β-TeO3, Ru-for-Te substitution, site fraction 1/8 | DFT (r2SCAN) | a 4.926 angstrom | cell parameter along the c axis 13.06 angstrom | avg. dopant–NN distance (6 neighbors) 1.905 angstrom | volumetric strain based on volume per atom -0.449 %
CaLaPd2As2 (space group P-3m1), (11-20) surface, 4.3 Å thin film | hybrid DFT (HSE06) | density of states N(E) averaged over approximately EF ± 0.2 eV 0.777 states/eV per atom
BeSnSb2 (space group I-42d), (110) surface, 19.2 Å thin film | r2SCAN+D3(BJ) | CBM depth below vacuum 4.6 eV
CrAlSe3 (space group Cmc21) | r2SCAN+rVV10 | atomic volume 22 Å3/atom
BaIn3Bi2 (space group C2/m) | hybrid DFT (HSE06) | density of states N(E) averaged over approximately EF ± 0.4 eV 0.341 states/eV per atom
LaAg6Al6 (space group C2/m), neutral Al on the Ag site (site 1 of 3), vs. pure elements, 26 atoms/cell | PET-OMat-S (machine-learned potential) | E_f 0.1 eV
Sc2S2Se (space group Immm) | rev-vdW-DF2 | average electron effective mass 0.46 m₀
cinnabar (HgS) (space group P3221) | vdW-DF2 | computed largest eigenvalue gap in the neighborhood of the Fermi level 1.243 eV | computed E_LUMO − E_HOMO 1.243 eV; vs observed: band gap 2.0 eV (hexagonal, 300 K)
WMoAl2N4 (space group P3m1) | PET-MAD-S 1.6 (machine-learned potential) | frequency of the lowest Γ-point optical mode (negative values denote imaginary frequencies) 62.54 cm^-1
CrIr2Rh (space group Amm2), neutral H interstitial defect, vs. pure elements, 32 atoms/cell | DFT-PBEsol | E_f 0.4 eV
BaMg2AgZn (space group I4mm) | optB88-vdW | density of states N(E) averaged over approximately EF ± 0.4 eV 0.670 states/eV per atom
Ag2MnAlS4 (space group I-4), neutral Ag vacancy (site 2 of 2), cell size N_atoms = 32 | DFT (r2SCAN) | mean outward relaxation of the nearest neighbours around the defect -0.070 angstrom | largest atomic shift in the host crystal 0.094 angstrom
Sr3Fe2GaO9 (space group P-3m1) | r2SCAN+rVV10 | density of states N(E) averaged over approximately EF ± 0.4 eV 0.138 states/eV per atom | spin polarisation near the Fermi level 62.39 % | maximum site-projected spin moment 2.958 Bohr magnetons
MgRh2Pt (space group P4/mmm), neutral Rh vacancy, vs. pure elements, 32 atoms/cell | DFT-PBEsol | E_f 1.5 eV
TaNbSn (space group I4mm), (100) surface, 12.3 Å thin film | HSEsol (remark: doubtful: it includes the strain energy of another functional's geometry) | γ_surf 2.5 J m-2
Si2C (space group I-4m2), (100) surface, 8.1 Å film | r2SCAN+rVV10 | density of states N(E) averaged over approximately EF ± 0.2 eV 0.158 states/eV per atom
Sr3GeN3 (space group R-3) | GLLB-SC | average electron effective mass 0.84 m₀
Zr3IrRh2Zn3 (space group P-62m), (10-10) surface, 6.3 Å thin film | DFT (r2SCAN) | γ_surf 2.0 J m-2
Mn3Zn2Ga2 (space group C2/m), (100) surface, 9.0 Å thin film | DFT-PBEsol | γ_surf 1.5 J m-2
Sc5Ge3 (space group P63/mcm), W substituting for Sc (8-fold site), 1 in 20 | hybrid DFT (HSE06) (remark: doubtful: it includes the strain energy of another functional's geometry) | substitutional energy 2.0 eV
Y2AgSe (space group Cmcm), (001) surface, 4.1 Å thin film | BLYP | workfunction 3.0 eV
CaMg2S3 (space group P-3m1), neutral native Mg interstitial, cell size N_atoms = 24 | hybrid DFT (HSE06) (remark: doubtful: the moment doesn't fit the electron count, so bands are partly filled on this k-mesh) | computed largest eigenvalue gap in the neighborhood of the Fermi level 2.528 eV | computed E_LUMO − E_HOMO 0.000 eV | total spin moment per cell 1.5 Bohr magnetons | maximum site-projected spin moment 0.168 Bohr magnetons
ordered Mn2Ga0.5Al0.5 (space group Cmmm), (100) surface, 7.8 Å thin film | HISS | computed band gap Eg 0.0 eV
Sr2CuO3 (space group Immm) | HSE12s (remark: doubtful: a missing or small moment may come from starting with too little spin, or none) | computed band gap Eg 0.0 eV; vs observed: band gap 1.5 eV (single-chain cuprate)